1. Ti4CrAl3 (P4/mmm): r²SCAN atomic volume 15.6 Å³/atom
2. AlCrIrO6 (P42nm): r²SCAN+U atomic volume 9.7 Å³/atom
3. K2Cu3As4O12 (C2/m): r²SCAN+U atomic volume 14.0 Å³/atom; vs lab value: volume 13.99 Å³/atom (diffraction)
4. Ba2Au3Sn4Bi (P-4m2): r²SCAN atomic volume 28.1 Å³/atom